First-principles data

At the PBE level, Al₂NbCs₃C₃ in #189 shows a volume of 22.9 Å³/atom.
According to PBE, VYSi₂ in #26 has a volume of 17.4 Å³/atom.
According to GFN1-xTB (tight binding), AgI in F-43m has a volume of 36.0 Å³/atom. In experiments on it, the volume is 34.31 Å³/atom (diffraction).
According to PET-OMat-S (machine-learned potential), Zn₂CuNi in #47 has a volume of 12.5 Å³/atom.
At the rigid-ion Morse (force field) level, Zn₂MgO₃ in #156 shows a volume of 11.8 Å³/atom.
At the PBEsol level, Ru₃Fe in #194 shows a volume of 12.5 Å³/atom.
At the r²SCAN level, SnGeHf2O8 in Imm2 shows a volume of 11.7 Å³/atom.
According to LDA, beta-gallium monosulfide has a volume of 20.9 Å³/atom. In the lab, it shows a volume of 21.57 Å³/atom (diffraction).
According to WC, Co₆ZrSi₆ in #191 has a volume of 11.8 Å³/atom.
At the LDA level, InAlO₃ in #161 shows a volume of 10.0 Å³/atom.
According to PBEsol, GaMgN in #129 has a volume of 12.5 Å³/atom.
At the PET-MAD-S 1.6 (machine-learned potential) level, ZnMgRb₂F₆ in #123 shows a volume of 13.6 Å³/atom.